{"compound": "ReRu2Sb", "space_group": "Fm-3m", "system": "on the lattice of MnRu2Sb", "method": "hybrid DFT (HSE06)", "near-Fermi-level density of states (DOS, window half-width ≈ 0.2 eV) [states/eV per atom]": 0.305, "spin polarization near EF [%]": 91.15, "max. atomic spin moment ms [Bohr magnetons]": 1.889}
{"compound": "ZnHg2S2Se", "space_group": "Cmc21", "method": "PET-OMat-S (machine-learned potential)", "minimum optical phonon frequency ω_min at the Γ point (imaginary modes negative) [cm-1]": 26.71}
{"compound": "Sc5Sb", "space_group": "Cmmm", "method": "DFT (r2SCAN)", "mass density [g/cm^3]": 4.079, "average nearest-neighbor distance [Å]": 3.151, "a-axis length [Å]": 4.449, "unit-cell parameter b [Å]": 14.13, "c lattice constant [Å]": 4.489, "average Sc-site bond length (12 nearest neighbors) [Å]": 3.218}
{"compound": "PdAu2Sn4", "space_group": "R-3m", "system": "on the lattice of PdAu2In4", "method": "vdW-DF-C09", "near-Fermi-level density of states (DOS, window half-width ≈ 0.2 eV) [states/eV per atom]": 0.402}
{"compound": "N2S3O", "space_group": "Cc", "expt.": "a = 7.617, b = 9.23, c = 7.05 Å (93 K, X-ray diffraction, on the paper's own axes)", "method": "r2SCAN+D3(BJ)", "a-axis length [Å]": 7.586, "unit-cell parameter b [Å]": 9.021, "c lattice constant [Å]": 7.071, "mass density [g/cm^3]": 2.157, "average nearest-neighbor distance [Å]": 1.545, "β angle of the conventional unit cell [°]": 116.9}
{"compound": "PbN3Br", "space_group": "P21/m", "system": "on the lattice of PbN3Cl", "method": "evGW0@PBEsol", "theoretical Eg^dir [eV]": 4.224, "median optical transition energy [eV]": 6.714}
{"compound": "IrNi12Ga3", "space_group": "P4/mmm", "method": "MACE-MPA-0 (machine-learned potential)", "remark": "without LO-TO splitting", "highest optical phonon frequency at Γ [cm-1]": 249}
{"compound": "LiTiRhGe", "space_group": "F-43m", "method": "PET-OMAD-S (machine-learned potential)", "shear modulus (VRH average) [GPa]": 62.82, "isotropic Young's modulus in the Voigt–Reuss–Hill (VRH) scheme [GPa]": 164.7, "elastic stiffness c11 [GPa]": 184.7, "elastic stiffness c12 [GPa]": 125.1, "elastic stiffness c44 [GPa]": 102.9, "VRH Poisson's ratio": 0.311}
{"compound": "Rh6Cu3AlIn2", "space_group": "C2/m", "method": "PET-OMat-S (machine-learned potential)", "bulk modulus [GPa]": 171}
{"compound": "Pd7Ni2Sn2Sb", "space_group": "P-3m1", "method": "DFT (r2SCAN)", "volume per atom [Å3/atom]": 15.5}
{"compound": "LaPt4Ag", "space_group": "F-43m", "method": "DFT (LDA)", "volume per atom [Å3/atom]": 17.8}
{"compound": "InBPAs", "space_group": "R3m", "system": "on the lattice of GaBPAs", "method": "WC", "theoretical band-gap energy [eV]": 0.00}
{"compound": "Ir3Co4", "space_group": "R3m", "system": "-2% uniaxial strain along [1-100]", "method": "PET-OMat-S (machine-learned potential)", "energy relative to the unstrained structure [meV per atom]": 6.184, "applied uniaxial stress (σ > 0 for tension) [GPa]": -7.951}
{"compound": "MnRu2Ga", "space_group": "R-3m", "system": "+1.5% biaxial strain in the (10-10) plane, other dimensions held", "method": "DFT (r2SCAN)", "remark": "doubtful", "energy relative to the unstrained structure [meV per atom]": 9.817}
{"compound": "TaSSe", "space_group": "R3m", "method": "WC", "near-Fermi-level density of states (DOS, window half-width ≈ 0.2 eV) [states/eV per atom]": 0.776, "Fermi velocity averaged over the Fermi surface [10⁵ m/s]": 2.668}
{"compound": "GaAlSe2", "space_group": "P-6m2", "method": "SCAN+rVV10", "E_form [eV atom⁻¹]": -0.71}